First-principles data

When Na2LaYTeS3 (space group Pm) is calculated with DFT-PBEsol, the formation enthalpy is -1.7 eV atom⁻¹.

When ordered Ga0.5Al1.5NP (space group P3m1) is calculated with PET-OMAD-S (machine-learned potential), the formation enthalpy is -0.5 eV atom⁻¹.

We ran MS-B86bl on Fe2Pt2Ni5 intermetallic (space group C2/m) (remark: doubtful: it includes the strain energy of another functional's geometry) and found that its formation enthalpy is -0.1 eV atom⁻¹.

We ran vdW-DF-C09 on the cobalt palladium platinum selenide CoPd2PtSe6 (space group R-3) and found that its formation enthalpy is -0.2 eV atom⁻¹.

When Ta2NbW3Al2 (space group C2) is calculated with rev-vdW-DF2 (remark: doubtful: it includes the strain energy of another functional's geometry), the formation enthalpy is -0.1 eV atom⁻¹.

We ran DFT-HSE06 on ScZrCu4Ga2 (space group P-6m2) (remark: doubtful: it includes the strain energy of another functional's geometry) and found that its formation enthalpy is -0.4 eV atom⁻¹.

When Co4Cu intermetallic (space group R-3m) is calculated with DFT-r2SCAN (remark: doubtful: it includes the strain energy of another functional's geometry), the formation enthalpy is 0.0 eV atom⁻¹.

When Ga8As5N3 (space group I4/mmm) is calculated with PET-OMat-S (machine-learned potential), the formation enthalpy is 0.4 eV atom⁻¹.

We ran DFT (LDA) on V4AgS8 (space group I-4m2) (remark: doubtful: it includes the strain energy of another functional's geometry) and found that its formation enthalpy is -1.0 eV atom⁻¹.

When YTaN2O (space group Pmc21) is calculated with r2SCAN+D3(BJ), the formation enthalpy is -2.2 eV atom⁻¹.

We ran DFT-r2SCAN on HfAuAl (space group P63/mmc) and found that its formation enthalpy is -0.6 eV atom⁻¹.

When tricopper germanide (space group P6_3/mmc) is calculated with DFT-HSE06 (remark: doubtful: it includes the strain energy of another functional's geometry), the formation enthalpy is 0.0 eV atom⁻¹.

We ran r2SCAN+SOC on PdAu2Sn2Sb2 (space group C2/m) (remark: doubtful: it includes the strain energy of another functional's geometry) and found that its formation enthalpy is -0.2 eV atom⁻¹.

When V11Ir intermetallic (space group Immm) is calculated with OFR2 (remark: doubtful: it includes the strain energy of another functional's geometry), the formation enthalpy is -0.2 eV atom⁻¹.

We ran DFT-HSE06 on the tungsten indium oxide WInO4 (space group Cmmm) (remark: doubtful: it includes the strain energy of another functional's geometry) and found that its formation enthalpy is -1.8 eV atom⁻¹.

We ran PET-OMat-S (machine-learned potential) on Ni5Pd3Au6Al2 intermetallic (space group C2) and found that its formation enthalpy is -0.2 eV atom⁻¹.

We ran PET-OMat-S (machine-learned potential) on Mg6PtAg2 intermetallic (space group P-3m1) and found that its formation enthalpy is -0.3 eV atom⁻¹.

When the chromium molybdenum carbide Cr3MoC2 (space group Fmm2) is calculated with DFT-r2SCAN, the formation enthalpy is 0.3 eV atom⁻¹.

We ran DFT-PBEsol on lanthanum(III) oxide (space group R-3c) and found that its formation enthalpy is -3.4 eV atom⁻¹. Experiment gives La2O3 (P-3m1) a formation enthalpy of -1790 kJ/mol (298 K, thermochemical tables).

We ran SevenNet-0 (machine-learned potential) on ScAlInGaO6 (space group R3) and found that its formation enthalpy is -2.5 eV atom⁻¹.

When Cs2K4IBr5 (space group Cmmm) is calculated with AM05 (remark: doubtful: it includes the strain energy of another functional's geometry), the formation enthalpy is -1.7 eV atom⁻¹.

We ran PET-OMAD-S (machine-learned potential) on Ca2Zn3Ge (space group Pmc21) and found that its formation enthalpy is -0.4 eV atom⁻¹.

We ran rev-vdW-DF2 on SbVS4 (space group P2/m) and found that its formation enthalpy is -0.6 eV atom⁻¹.

We ran DFT-PBEsol on Ge3Se2O4 (space group P1) and found that its formation enthalpy is -1.1 eV atom⁻¹.